Compound, Symmetry, Method, Result, measured
α-SrSiO3, "C2/c, no. 15", rev-vdW-DF2, cell length a 12.345 Å; lattice constant b 7.151 Å; lattice constant c 10.935 Å; β angle 111.53 °, "a = 12.305, b = 7.129, c = 10.861 Å (single crystal, single-crystal diffraction, on the paper's own axes)"
corundum-type Mg4Ta2O9, -, BEEF-vdW, cell length a 5.223 Å; lattice constant c 14.223 Å, "a = 5.163, c = 14.035 Å (single crystal, single-crystal X-ray diffraction)"
face-centered cubic Sr, -, revPBE, cell length a 6.126 Å, "a = 6.085 Å (α, fcc)"
zabuyelite (Li2CO3), -, AM05, cell length a 8.339 Å; lattice constant b 5.000 Å; lattice constant c 6.294 Å; β angle 113.92 °, "a = 8.345, b = 4.975, c = 6.16 Å (4 K, neutron powder diffraction, on the paper's own axes)"
CeCu2Si2, I4/mmm, rev-vdW-DF2, cell length a 4.076 Å; lattice constant c 9.777 Å, "a = 4.103, c = 9.926 Å (ThCr2Si2 type, polycrystal, cast sample, <200 ppm Fe, X-ray Guinier powder)"
Li3BO3, P21/c, r2SCAN, cell length a 3.240 Å; lattice constant b 9.143 Å; lattice constant c 8.272 Å; β angle 101.00 °, -
hcp Cd, -, BEEF-vdW, cell length a 3.165 Å; lattice constant c 5.474 Å, "a = 2.98, c = 5.63 Å (hcp, 298 K)"
NaCeP2Se6, "P21/c, no. 14", PBE+D3, cell length a 11.966 Å; lattice constant b 7.608 Å; lattice constant c 11.570 Å; β angle 111.64 °, -
double perovskite Cs2NaBiCl6, -, PBEsol, cell length a 10.812 Å, "a = 10.839 Å (cubic double perovskite, single crystal, 300 K, X-ray diffraction)"
zircon-type YCrO4, -, LDA, cell length a 7.011 Å; lattice constant c 6.145 Å, "a = 7.089, c = 6.281 Å (zircon, 300 K, powder XRD)"
Cs2Sb, Pnma, r2SCAN, cell length a 16.405 Å; lattice constant b 6.456 Å; lattice constant c 11.224 Å, "a = 15.985, b = 6.319, c = 10.995 Å (diffraction, on the paper's own axes)"
NiSO4·H2O, C2/c, LDA, cell length a 6.571 Å; lattice constant b 7.566 Å; lattice constant c 7.242 Å; β angle 117.45 °, "a = 6.829, b = 7.605, c = 7.463 Å (monoclinic kieserite type (alpha), single crystal, 293 K, C2/c setting, single-crystal XRD, on the paper's own axes)"
CsCl-type NH4Cl, "P-43m, no. 215", vdW-DF-cx, cell length a 3.808 Å, -
bixbyite Y2O3, -, PBEsol, cell length a 10.544 Å, "a = 10.6 Å (bixbyite, phase in directionally solidified NiO-Y2O3 eutectic, X-ray diffraction)"
Bi4GeTe7, "P-3m1, no. 164", r2SCAN+D4, cell length a 4.367 Å; lattice constant c 24.613 Å, a = 4.351 Å (trigonal)
Sb2O5, C2/c, HSE06+D3, cell length a 12.585 Å; lattice constant b 4.752 Å; lattice constant c 5.403 Å; β angle 103.97 °, "a = 12.65, b = 4.78, c = 5.42 Å (powder, X-ray diffraction, on the paper's own axes)"
rock-salt BaTe, "Fm-3m, no. 225", vdW-DF3-opt2, cell length a 6.982 Å, "a = 6.99 Å (rock-salt, 298 K)"
Ta2NiS5, "Cmcm, no. 63", rev-vdW-DF2, cell length a 3.395 Å; lattice constant b 12.177 Å; lattice constant c 15.095 Å, "a = 3.415, b = 12.146, c = 15.097 Å (orthorhombic, earlier experimental structure determination, on the paper's own axes)"
SbSeI, Pnma, vdW-DF3-opt2, cell length a 8.696 Å; lattice constant b 4.137 Å; lattice constant c 10.486 Å, "a = 8.698, b = 4.127, c = 10.412 Å (diffraction, on the paper's own axes)"
chalcopyrite AgInSe2, I-42d, rVV10, cell length a 6.231 Å; lattice constant c 12.069 Å, "a = 6.102, c = 11.69 Å (chalcopyrite, 298 K)"
Fe2GeO4, Fd-3m, BLYP, cell length a 8.543 Å, "a = 8.411 Å (spinel, normal spinel)"
Cs2HgSe2, "Pbam, no. 55", r2SCAN, cell length a 8.322 Å; lattice constant b 10.465 Å; lattice constant c 4.800 Å, "a = 8.185, b = 10.33, c = 4.711 Å (single crystal, 100 K, single-crystal X-ray diffraction, on the paper's own axes)"
Li2Mo2O5(SeO3)2, Pmn21, RPBE, cell length a 8.568 Å; lattice constant b 17.452 Å; lattice constant c 20.190 Å, -
beta-Na2S2, P63/mmc, revPBE+D3, cell length a 4.414 Å; lattice constant c 9.861 Å, "a = 4.494, c = 10.228 Å (β, Li2O2 type, X-ray diffraction)"
K4Nb2S11, "Pca21, no. 29", r2SCAN0, cell length a 13.248 Å; lattice constant b 7.479 Å; lattice constant c 18.065 Å, "a = 13.107, b = 7.471, c = 17.966 Å (293 K, diffraction, on the paper's own axes)"
marcasite-type RuAs2, -, HSE06+D3, cell length a 5.359 Å; lattice constant b 6.112 Å; lattice constant c 2.916 Å, "a = 5.428, b = 6.183, c = 2.969 Å (diffraction, on the paper's own axes)"
L12 CrPt3, "Pm-3m, no. 221", PBE+D3, cell length a 3.873 Å, a = 3.874 Å (quoted Cr-Cr distance along the cube edge)
A-type Pr2O3, "P-3m1, no. 164", r2SCANh, cell length a 3.889 Å; lattice constant c 6.076 Å, "a = 3.857, c = 6.012 Å (hexagonal)"
D88 Zr5Si3, -, r2SCAN+rVV10, cell length a 7.981 Å; lattice constant c 5.556 Å, "a = 7.886, c = 5.558 Å (Mn5Si3 type)"
C15 ZrV2, Fd-3m, vdW-DF-cx, cell length a 7.266 Å, a = 7.43 Å (MgCu2 type)
Heusler Ru2TiSn, "Fm-3m, no. 225", r2SCAN, cell length a 6.252 Å, -
HfB2O5, P21/c, PBE+D3, cell length a 4.400 Å; lattice constant b 6.933 Å; lattice constant c 8.994 Å; β angle 90.76 °, "a = 4.384, b = 6.905, c = 8.973 Å (X-ray diffraction, on the paper's own axes)"